When L12 MnPt3 (Pm-3m) is calculated with LDA, the total magnetic moment per atom is 1.02 μB/atom. When it is measured, the saturation moment per atom is 1.01 μB.